First-principles data

Calculations on HfTiS4 in P2/m with HSE03 yield a theoretical minimum direct band gap of 1.053 eV.
With HSEsol, we obtain for trigonal LuCuNI in No. 156 a theoretical minimum direct band gap of 2.536 eV.
Calculations on the orthorhombic Ga₂AlPAs₂(010) surface in No. 44 (slab thickness = 17.8 Å) with HSE06@PBE yield a theoretical minimum direct band gap of 2.123 eV.
With HSE06@PBE, we obtain for the hexagonal Ga₃PAs₂(101̄0) surface in No. 186 (slab thickness = 6.8 Å) a theoretical minimum direct band gap of 1.824 eV.
With HSE06@PBE, we obtain for PbCdSeTe in R3m a theoretical minimum direct band gap of 1.226 eV.
Calculations on the (110) face of cubic AlN (aluminium nitride) in No. 216 (slab thickness = 7.8 Å) with SCAN yield a theoretical minimum direct band gap of 3.152 eV. When AlN (F-43m) is measured, the smallest direct gap is 5.93 eV (film, spectroscopic ellipsometry).
Calculations on the orthorhombic Zn₃SO₂(110) surface in No. 36 (slab thickness = 15.3 Å) with DFT-PBEsol yield a theoretical minimum direct band gap of 1.607 eV.
Calculations on the orthorhombic GeSiO₄(010) surface in No. 65 (slab thickness = 15.3 Å) with DFT-PBE yield a theoretical minimum direct band gap of 2.351 eV.
With DFT-PBEsol, we obtain for TiSn2S6 in C2/m a theoretical minimum direct band gap of 0.616 eV.
With DFT-r2SCAN, we obtain for the (0001) face of trigonal SnO₂ (stannic oxide) in No. 152 (slab thickness = 8.5 Å) a theoretical minimum direct band gap of 2.434 eV. When bulk SnO2 (P42/mnm) is measured, the band gap is 3.5 eV (approximate).
Calculations on a sheet of CaCl2 in R-3m (3 layers) with rev-vdW-DF2 yield a theoretical minimum direct band gap of 5.644 eV. As measured, bulk CaCl2 (Pnnm) has a band gap of 10.5 eV (single crystal, XPS and quantum yield).
With PBEsol0, we obtain for corundum-type rhodium sesquioxide a theoretical minimum direct band gap of 3.379 eV. In the lab, Rh2O3 (III, Pbca) shows a band gap of 1.2 eV.
With DFT-HSE06, we obtain for the trigonal MgZnSe₂(112̄0) surface in No. 156 (slab thickness = 8.2 Å) a theoretical minimum direct band gap of 3.470 eV.
With DFT-PBEsol, we obtain for the (100) surface of ZrO2 in P42/nmc (9.0 Å film) a theoretical minimum direct band gap of 3.096 eV. Experiment gives ZrO2 (tetragonal, P42/nmc) a smallest direct gap of 5.87 eV (film, nanostructure, 5 nm layers in Al2O3 nanolaminate, Al2O3 absorption subtracted, optical transmission and reflection).
Calculations on the (110) face of orthorhombic TlPbI₃ (thallium lead triiodide) in No. 63 (slab thickness = 8.7 Å) with HSE03 yield a theoretical minimum direct band gap of 3.089 eV. In experiments on bulk TlPbI3 (Cmcm), the band gap is 2.3 eV.
Calculations on the (11-20) surface of Pb2SSe in P3m1 (8.4 Å film) with optB88-vdW yield a theoretical minimum direct band gap of 1.132 eV. Experiment gives bulk PbS0.5Se0.5 (alloy, Fm-3m) a band gap of 0.33 eV (300 K).